Calculations on AgCdAlTe3 (space group Cm) with PBEsol+U (remark: doubtful) yield a m_h* (harmonic average over directions) of 0.167 m_e. With r2SCAN+D3(BJ), we obtain for triclinic AuO2F6 (space group P-1) (at 3 GPa) a minimum optical phonon frequency ω_min at the Γ point (imaginary modes negative) of 119.9 cm^-1. With DFT (LDA), we obtain for Sn7C (space group Pm) a D(E) averaged from about 0.2 eV below to about 0.2 eV above E_F of 0.231 states/eV per atom. Calculations on chalcopyrite CuAlS2 (space group I-42d) (+2% uniaxial strain along [001]) with DFT-r2SCAN yield a mean strain normal to the load axis of -0.766 %. Calculations on monoclinic NiBi2 (space group C2/m) (+1.6% [001] uniaxial strain) with DFT-r2SCAN yield a lattice parameter along the a axis of 12.98 Å, a b of 4.041 Å, a cell parameter along the c axis of 5.650 Å, a mass density of 10.86 g/cm³, a mean nearest-neighbour distance of 2.677 Å and a shortest bond length from Bi to its first coordination sphere of 2.707 Å. Calculations on cubic YTiAl4 (space group F-43m) with N12 yield a D(E) averaged from about 0.2 eV below to about 0.2 eV above E_F of 0.521 states/eV per atom. Calculations on orthorhombic Na2PbGeTe2Se2 (space group Fmm2) with DFT (LDA) yield an average electron effective mass of 0.45 m_e. Experiment gives VS (Pnma) a = 5.854, b = 3.31, c = 5.825 Å (diffraction, on the paper's own axes). Experiment gives unstrained VS (phase not stated) a density of 4.89 g/cm³ (specific gravity). Calculations on orthorhombic VS (space group Pnma) ((001) plane strained biaxially by +1%) with DFT-PBEsol yield a lattice parameter along the a axis of 5.828 Å, a b of 3.181 Å, a cell parameter along the c axis of 5.666 Å, a mass density of 5.248 g/cm³, a mean nearest-neighbour distance of 2.309 Å and a shortest bond length from S to its first coordination sphere of 2.309 Å. Calculations on orthorhombic Al3B2As5 (space group Imm2) with DFT-HSE06 yield a calculated VBM–CBM gap of 1.4 eV. Calculations on GaAl4As4Sb (space group Imm2) with DD-r2SCANH yield a calculated VBM–CBM gap of 1.9 eV. With r2SCAN+SOC, we obtain for tetragonal TiNb3C2N2 (space group I4/mmm) (remark: doubtful: it includes the strain energy of another functional's geometry) an E_f of -1.1 eV/atom. With DFT-HSE06, we obtain for rhombohedral BaCu2Al (space group R-3m) a mean atomic volume of 24 Å^3/atom. With MS0, we obtain for Hf2SeS3 (space group P-3m1) a calculated VBM–CBM gap of 1.0 eV. Calculations on AgTlGeSe4 (space group I-4) (on the lattice of AgInGeSe4) with DFT-r2SCAN (remark: doubtful) yield a static relative permittivity of 14. Calculations on CsTaAs2 (space group I-42d) with PET-MAD-S 1.6 (machine-learned potential) (remark: doubtful: it relaxed to a cell whose proportions differ from the given one's by over 8%) yield an E_f of -0.4 eV/atom. Calculations on orthorhombic Ta2HfSi6 (space group C222) with DFT-HSE06 yield a D(E) averaged from about 0.2 eV below to about 0.2 eV above E_F of 0.173 states/eV per atom. With DFT-r2SCAN, we obtain for GaSb2BP4 (space group Pm) a mass density of 4.153 g/cm³, a mean nearest-neighbour distance of 2.214 Å, a lattice parameter along the a axis of 5.106 Å, a b of 3.637 Å, a cell parameter along the c axis of 9.740 Å and a conventional unit cell angle β of 98.06 °. With DFT-PBEsol, we obtain for InGa2Al2P5 (space group R3m) an average electron effective mass of 0.38 m_e. Calculations on tetragonal Y3Co2Ga (space group P4/mmm) ((001) plane strained biaxially by -1.5%) with SevenNet-l3i5 (machine-learned potential) yield a mean atomic volume of 20 Å^3/atom. Calculations on tetragonal CoNiAu2Sn8 (space group I4/mmm) with DFT-HSE06 yield a bulk modulus K of 81 GPa. Calculations on orthorhombic ordered In0.25Al0.75As (space group Pmm2) (at the lattice parameters of InAl3P4) with DFT-PBEsol (remark: doubtful) yield a ⟨ε_∞⟩ of 9.824 and a polarization-averaged long-wavelength refractive index of 3.134. Calculations on rhombohedral YInS2 (space group R3m) with LDA (VWN) yield a m_h* (harmonic average over directions) of 0.326 m_e. Calculations on tetragonal Ti2ZrNi4Sb4 (space group I-42m) with DFT-HSE06 yield a maximum phonon frequency at Γ (simulation cell) of 275.9 cm^-1. In the lab, InN (F-43m) shows a = 4.97 Å (zincblende) and a density of 6.97 g/cm³ (cubic, X-ray). Calculations on zinc-blende InN with DFT-PBEsol yield a lattice parameter along the a axis of 4.987 Å, a mass density of 6.900 g/cm³, a mean nearest-neighbour distance of 2.159 Å and an average distance between N and its 4 nearest neighbours of 2.159 Å.